With MS1, we obtain for Nb₂TaIrO₈ [Imm2] a theoretical band gap of 0.00 eV.
With r2SCAN, we obtain for TiCo₄Pt [F4̄3m] (remark: doubtful) a theoretical band gap of 0.00 eV.
Calculations on LiAs₃O₈ [C2/m] with LDA yield a theoretical band gap of 1.33 eV.
With HSE06, we obtain for Ni₃Au [I4/mmm] (on the lattice of Ni3Cu) a theoretical band gap of 0.00 eV.
With evGW0@r2SCAN, we obtain for Na₂CdSnCl₆ [R3] a theoretical band gap of 4.84 eV.
With HSE06, we obtain for Li₂Al₂SiS₆ [Cc] a theoretical band gap of 4.03 eV.
With HSE06, we obtain for Sn₄Si₇C [Pm] a theoretical band gap of 0.00 eV.
Calculations on Na2TiN2 [P-3m1] (on the lattice of Cu2TiN2) with HISS yield a theoretical band gap of 1.40 eV.
With HSE12s, we obtain for Hf5Ti3Ta6 [Pm] (on the lattice of Hf5Ti3Mo6) a theoretical band gap of 0.00 eV.
Calculations on Hf2NbGa2 [P4/mbm] with PBEsol+DMFT yield a theoretical band gap of 0.00 eV.
With r2SCAN, we obtain for FeIr₂Ga₃ [P4/mmm] a theoretical band gap of 0.00 eV.
Experiment gives unstrained SnGa4S7 (Pc) a band gap of 3.1 eV. With r2SCAN, we obtain for SnGa₄S₇ [Pc] (+2% biaxial strain in the (001) plane) a theoretical band gap of 2.46 eV.
Calculations on Rb₂CaMgSb₂ [P4̄m2] with HSE06 yield a theoretical band gap of 1.76 eV.
With HSE06, we obtain for ordered Hg₀.₆Zn₀.₄Se [Cm] (+3% uniaxial strain along [100]) a theoretical band gap of 0.54 eV.
Calculations on In7Te [Fm-3m] (+1.5% uniaxial strain along [110]) with PBEsol+D3(BJ) yield a theoretical band gap of 0.00 eV.
Calculations on SnC [P3m1] with DSH yield a theoretical band gap of 1.57 eV.
With DD-r2SCANH, we obtain for Al₂BAs₃ [Imm2] (+0.75% shear strain between [001] and [100]) a theoretical band gap of 1.47 eV.
Calculations on Si4H8N2S2 [C2/c] (-2% biaxial strain in the (100) plane) with MS-PBEl yield a theoretical band gap of 3.65 eV.
With HISS, we obtain for ordered CaNiSi₀.₇₅Ge₀.₂₅ [R3] (+3% biaxial strain in the (0001) plane) a theoretical band gap of 0.00 eV.
With HSE06, we obtain for LiZnCdGaSe₄ [I4̄] (+2.25% biaxial strain in the (110) plane, other dimensions held) a theoretical band gap of 2.32 eV.
Calculations on C₄H₁₂Br₄FeP [F4̄3m] (at 0.5 GPa) with HISS yield a theoretical band gap of 3.61 eV.
Calculations on Cd5MgTe5S [Cm] with r2SCANh yield a theoretical band gap of 0.49 eV.
Calculations on KInCl₃ [R3] with GW (G₀W₀@r2SCAN) yield a theoretical band gap of 4.66 eV.
Calculations on Sr₃MgFe₂O₉ [P3̄m1] (-1.5% biaxial strain in the (0001) plane) with SOGGA11 yield a theoretical band gap of 0.52 eV.